Computed values

- diamond cubic silicon in Fd-3m, No. 227: PET-MAD-S 1.6 (machine-learned potential) average volume per atom 20.2 Å^3/atom; vs measured: volume 20.02 Å³/atom (300 K, diffraction)
- orthorhombic Cs2TlAs in Amm2, No. 38: SevenNet-0 (machine-learned potential) (remark: doubtful: it relaxed to a cell whose proportions differ from the given one's by over 8%) minimum optical phonon frequency ω_min at the Γ point (imaginary modes negative) 26.59 cm-1